Calculated properties

Task: estimate the r2SCAN result for SnCuAgTe3 [P2_1/m] (uniaxial strain ∥ [100]: +0.8%).
Answer: atomic volume 27 Å³/atom

Q: What does PBEsol give for MgBi2O4 [C2/m] (at 6 GPa)?
A: The atomic volume is 13 Å³/atom.

Q: What does HSE06+D3 give for Ga2TeSe [P6_3mc]?
A: The calculated density is 5.136 g/cc, the mean NN distance is 2.506 Å, the unit-cell parameter a is 3.923 Å, the c lattice constant is 16.79 Å and the mean distance between the gallium site and the 4 closest atoms is 2.536 Å.

Q: What does AM05 give for molybdenum [Im-3m] (uniaxial strain ∥ [001]: +1.2%)?
A: The atomic volume is 15 Å³/atom.
Experimentally, unstrained Mo (Im-3m) has a volume of 15.59 Å³/atom (diffraction).

Q: What does r2SCAN-L give for InCu2AuCo2 [P3m1] (at 16 gigapascals)?
A: The magnetic moment per atom is 0.3 μB per atom.

Q: What does HSE06+BSE give for thortveitite-type indium digermanate [C2/m]?
A: The 589 nm refractive index with excitonic contributions included is 1.954.

Task: estimate the r2SCAN+D3(BJ) result for Pt3TaS3Se5 [P3m1].
Answer: elastic constant C33 29.53 GPa, elastic constant C44 17.12 GPa and Poisson's ratio (Voigt–Reuss–Hill average) 0.239

Q: What does HSE06 give for ZnMg2BN3 [I4/mmm] (remark: doubtful)?
A: The theoretical bandgap energy is 0.8 eV.